Formula  Symmetry  Method  Remark  Computed VBM–CBM gap [eV]  expt.
antiferroelectric orthorhombic PbHfO3  -  HSE06  -  3.82  band gap 3.4 eV (perovskite, optical measurement)
K3ScV2O8  P-3m1  HSE06  -  4.71  -
Tl7Sm6SnSe14  R-3  HSE06  4f levels left out  0.35  -
Mg2Ni2Sn  P4/mbm  r2SCAN  -  0.00  -